Calculated properties

formula	symmetry	system	method	remark	result	expt.
grattarolaite (Fe3PO7)	-	-	PBEsol	not the ground state	a-axis lattice constant 8.045 Å; c-axis length 6.920 Å; density 3.988 g/cm^3; avg. NN distance r_NN 1.740 Å; shortest P–neighbor distance in the first coordination shell 1.535 Å; d_max from P to its first coordination shell 1.574 Å	a = 7.998, c = 6.854 Å (rhombohedral, non-centrosymmetric, single crystal, hexagonal setting, single-crystal X-ray diffraction), density = 4.06 g/cm³ (single crystal, 298 K, X-ray diffraction)
ReMn5Pt2	P4/mmm	-	PBE	-	total magnetic moment per atom 0.4 μB per atom	-
Co3Cu3Cd2N2	P-4m2	+2.4% biaxial strain in the (001) plane	r2SCAN	-	total magnetic moment per atom 0.3 μB per atom	-
CsLaNF	R3m	under uniaxial strain of +3% in the [11-20] direction, other dimensions fixed	PBEsol	-	calculated direct gap E_g,dir 1.410 eV	-
HfTaCSi	R3m	-	r2SCAN	-	density 11.29 g/cm^3; avg. NN distance r_NN 2.342 Å; a-axis lattice constant 3.207 Å; c-axis length 19.80 Å; average Hf-site bond length (3 nearest neighbors) 2.247 Å	-
Lu2TaNbO8	P2	-	MACE-MPA-0 (machine-learned potential)	-	incompressibility 112 GPa	-
Hg6SSe2Te3	P3m1	+1.8% shear strain between [0001] and [1-100]	r2SCAN	-	avg. NN distance r_NN 2.707 Å; shortest Te–neighbor distance in the first coordination shell 2.800 Å; d_max from Te to its first coordination shell 2.843 Å	-
TaVO5	P2_1/m	(001) in-plane biaxial strain of +3.6%	PBE+D3(BJ)	-	atomic volume 13 A^3/atom	unstrained TaVO5 (Pnma): volume = 16.19 Å³/atom (diffraction)
Cu3Ag3Sn2	P4mm	-	r2SCAN+D3(BJ)-ATM	-	electronic DOS in a window of about ±0.2 eV centered on the Fermi energy 0.275 states/eV per atom	-
hexagonal yttria	P-3m1	(0001) in-plane biaxial strain of -0.5%	PBE	-	average electron effective mass 0.79 m_0	-
Ga2AlAs3	I-4m2	-	PBE	-	calculated direct gap E_g,dir 0.626 eV	-
BaCaHf2O6	P4/mmm	-	PBEsol	doubtful	hole conductivity effective mass (directional harmonic mean) 1.237 m_0	-
AlNbO4	P-4m2	-	SevenNet-0 (machine-learned potential)	without LO-TO splitting	highest optical phonon frequency at Γ 701 cm^-1	-
RbGeBrI2	Cm	-	GW (G0W0@PBE)	-	calculated E_gap 1.3 eV	-
alpha-lithium gallate	-	-	WC	-	average electron effective mass 0.40 m_0	-
TaW3Si8	I4/mmm	-	PBEsol	doubtful: it includes the strain energy of another functional's geometry	E_form -0.5 eV/atom	-